formula; space group; system; functional; remark; result; observed
monoclinic Sr2AuBiO6; C2/m, No. 12; neutral missing gold atom, 50-atom cell; GGA-PBEsol; -; theoretical energy gap between occupied and unoccupied states 0.000 eV; -
hexagonal Nb4GeC2Sb; P-6m2, No. 187; gallium replacing germanium, 1 in 4; mBEEF; doubtful: it includes the strain energy of another functional's geometry; substitutional energy 0.1 eV; -
orthorhombic La2GaTe; Cmcm, No. 63; aluminum replacing gallium, 1 in 8; GGA-PBEsol; -; substitutional energy 0.5 eV; -
(100) tetragonal Sr2Ti2As2OF2 surface; I4/mmm, No. 139; 4.0 Å film; HSE; -; theoretical lowest direct bandgap 0.869 eV; -
(010) monoclinic Ca2Pd2Bi surface; C2/c, No. 15; 8.5 Å film; GGA-PBEsol; -; electronic density of states near the Fermi level (within about 0.2 eV) 0.423 states/eV per atom; -
rhombohedral RbScIn2Cl6; R3, No. 146; -; HISS; -; "theoretical width of the largest electronic gap close to E_F 4.708 eV; theoretical energy gap between occupied and unoccupied states 4.708 eV"; -
orthorhombic NbSn2; Fddd, No. 70; -; r²SCAN; -; V/N 23 Å3/atom; volume 22.19 Å³/atom (diffraction)
(11-20) trigonal ordered LiBa0.5Ca0.5P surface; P-3m1, No. 164; 6.6 Å film; r²SCAN; -; electron affinity χ 2.3 eV; -
monoclinic BaAl4Se7; Pc, No. 7; neutral missing aluminum atom (site 1 of 4), 24-atom cell; vdW-DF-C09; -; "total magnetic moment per cell 1 μB; max. atomic spin moment m_s 0.509 μB"; -
orthorhombic strontium orthostannate; Cmce, No. 64; gallium replacing tin, 1 in 4; WC; -; "total magnetic moment per cell 0.998 μB; max. atomic spin moment m_s 0.213 μB"; -
monoclinic Pb3SnS2Se2; C2/m, No. 12; -; GGA-PBEsol; -; V/N 26 Å3/atom; -
(11-20) trigonal ordered Ga0.25Al0.75As0.25Sb0.75 surface; P3m1, No. 156; 10.7 Å film; GGA-PBEsol; -; specific surface energy 0.5 J m⁻²; -
(10-10) hexagonal IrNi5 surface; P-62m, No. 189; 15.0 Å film; r²SCAN; -; "electronic density of states near the Fermi level (within about 0.2 eV) 1.167 states/eV per atom; spin polarisation near the Fermi level -71.99 %; max. atomic spin moment m_s 0.956 μB"; -
tetragonal NaCd2InS4; I-42m, No. 121; -; GGA-PBEsol; -; incompressibility 48 GPa; -
(101) tetragonal ordered Hf0.8Ti0.2Zn surface; P4/mmm, No. 123; 9.5 Å film; HSE; -; electron work function 3.9 eV; -
tetragonal chromium nitride; I4/mmm, No. 139; manganese replacing chromium, 1 in 16; GGA-PBEsol; doubtful: the moment doesn't fit the electron count, so bands are partly filled on this k-mesh; "electronic density of states near the Fermi level (within about 0.4 eV) 0.469 states/eV per atom; spin polarisation near the Fermi level -4.94 %; total magnetic moment per cell 0.508 μB; max. atomic spin moment m_s 2.520 μB"; -